Simulation summary

Crystal; Space group; System; Theory; Remark; Result; experimental value
SrB2ZrS3O3; No. 1; -; HSE; -; bulk modulus B0 58 GPa; -
Li6OTe2; No. 164; -; PBEsol+D4; -; "single-crystal elastic constant C13 21.17 GPa; single-crystal elastic constant C33 55.26 GPa; single-crystal elastic constant C44 27.97 GPa; isotropic Poisson ratio (VRH) 0.236; vL (polycrystal) 4.341 km/s; transverse elastic wave velocity in the polycrystal 2.551 km/s"; -
Na2LaYSe4 (sodium lanthanum yttrium selenide); No. 10; -; GGA-PBEsol; -; theoretical Eg (direct) 1.908 eV; -
r-BN; No. 160; at 4 GPa; DFT-LDA; -; volume per atom 7.9 Å³/atom; BN (F-43m) at ambient pressure: volume = 5.91 Å³/atom (diffraction)
SrSn2N2 (strontium tin nitride); No. 166; -; vdW-DF2; without LO-TO splitting; ω_max(Γ) 469 cm⁻¹; -
MgZnSeS; No. 1; -; HSE; without LO-TO splitting; ω_max(Γ) 351 cm⁻¹; -
CsRb3O4; C2; -; DFT-LDA; doubtful; hole effective mass mh* harmonically averaged over directions 4.239 m₀; -
LuNbO4; Cmc21; -; r²SCAN; -; conduction-band effective mass 1.50 m₀; -
Cu2MgTiS2Se2; No. 42; -; PET-OMat-S+D3(BJ) (machine-learned potential); -; bulk modulus B0 74 GPa; -
Ta2TiSiC4; No. 156; -; LAK; doubtful: it includes the strain energy of another functional's geometry; formation energy from the elements -0.12 eV atom⁻¹; -
LiLaAg2P2 (lithium lanthanum silver phosphide); No. 164; -; HSE; -; volume per atom 18.8 Å³/atom; -
ScHf3Ta2; P-62m; -; GGA-PBEsol; -; min. optical phonon freq. at Γ (imag. as negative) 57.69 cm⁻¹; -